DFT results

| Crystal | Space group | Case | Theory | Volume [Å³/atom] | experimental value |
|---|---|---|---|---|---|
| Rb3As7 | Cc | - | r2SCAN+rVV10 | 34.4 | Rb3As7 (P21/c): volume = 33.38 Å³/atom (diffraction) |
| Ba₂AgBSe₄ | No. 121 | - | PBE | 26.3 | - |
| V₂MoO₈ | No. 1 | - | r2SCAN+rVV10 | 15.7 | V2MoO8 (Cmm2): volume = 13.18 Å³/atom (diffraction) |
| BaRu₄Sb₁₂ | No. 204 | no spin | r2SCAN | 24.3 | - |
| Bi₂FeAlO₆ | No. 146 | - | r2SCAN+U | 11.9 | - |
| Tl₂PdCl₄ | No. 123 | - | PBE | 32.7 | volume = 31.39 Å³/atom (diffraction) |
| CsSn2O3F3 | F-43m | - | r2SCAN | 16.8 | - |
| Y₂Os₂Rh₃B₄ | No. 69 | - | r2SCAN | 13.8 | - |
| FeNbI₆ | No. 1 | - | r2SCAN+U+rVV10 | 36.1 | - |
| Li₃Mn₃CN₂ | No. 129 | - | r2SCAN | 10.2 | - |
| AgPb4O4Cl | P4/n | - | PBE | 23.9 | volume = 21.02 Å³/atom (diffraction) |
| Ho₂Cu₃AgSi₄ | No. 115 | - | r2SCAN | 16.1 | - |